Calculated properties

At the HSE06 level, SnSi$_2$Ge$_3$ (I$\bar{4}$m2) (-2% uniaxial strain along [001]) shows a calculated band gap of 0.70 eV.
According to LDA, CuAu-ordered Ga2PAs (P-4m2) has a calculated band gap of 0.86 eV. As measured, Ga2PAs (alloy, F-43m) has a band gap of 2.0 eV (300 K).
At the SCAN0 level, Ga$_2$AlNP$_2$ (I$\bar{4}$m2) (-3.6% biaxial strain in the (001) plane) shows a calculated band gap of 2.05 eV.
According to HSE06, RuAl (P2/m) (on the lattice of AgAl) has a calculated band gap of 0.00 eV. Measurements on unstrained RuAl (Pm-3m) find a band gap of 0 eV (metallic, no gap).